First-principles data

With HSE06, we obtain for Ge₂SeS in P-1 a calculated least direct gap of 1.54 eV. Experimentally, Ge2SeS (alloy, Pnma) has a smallest direct gap of 1.38 eV (polarised absorption and photoreflectance). Calculations on Cs3NaPb4 in Cmcm with r2SCAN yield a density of 5.75 g/cm³, an energy above competing phases of -18 meV/atom and a cohesive energy of 2.20 eV/atom.